crystal & symmetry & method & average volume per atom [Å^3/atom] & experimental value \\
\hline
BeSO4 & I-4 & rVV10 & 11.6 & volume = 11.59 Å³/atom (diffraction) \\